Simulation summary

BeH3BO4 (P1)
functional: r2SCAN+rVV10
ΔE_f: -1.9 eV per atom

Ni₃CrB₄ (Pm)
functional: r²SCAN
bulk modulus K: 281 GPa

thallium monoiodide (I4̄3m)
functional: HSE
calculated E_gap: 4.0 eV
measured: TlI (Cmcm): band gap = 2.8 eV

NaTlCl4 (P21/c)
functional: r²SCAN
mass per unit volume: 3.78 g/cm^3
decomposition energy ΔE_d (compound minus competing phases): 13 meV/atom
cohesive energy: 2.67 eV per atom

YCaCs₂Br₆ (P3̄m1)
functional: r2SCAN+rVV10
ΔE_f: -2.1 eV per atom

RbAgHfTe3 (Cmcm)
functional: GGA-PBE
mass per unit volume: 6.36 g/cm^3
decomposition energy ΔE_d (compound minus competing phases): 43 meV/atom
cohesive energy: 3.56 eV per atom
total DOS at the Fermi energy: 0.07 per eV per atom

FeTlRb₂F₆ (Fm3̄m)
functional: r2SCAN+U
volume: 19 Å³ per atom

NiLa (010) surface (Cmcm), spin-restricted
functional: r²SCAN
specific surface energy: 0.6 J m⁻²

AuLiS (Fddd)
functional: r2SCAN+rVV10
bulk modulus K: 46 GPa

potassium pyrosulphate (Cm)
functional: HSE
calculated E_gap: 7.1 eV

silicon(IV) oxide (P6₂22)
functional: r²SCAN
volume: 14 Å³ per atom
measured: volume = 13.23 Å³/atom (diffraction)

SnLi (Pm3̄m)
functional: r²SCAN
volume: 20 Å³ per atom
measured: SnLi (P2/m): volume = 20.53 Å³/atom (diffraction)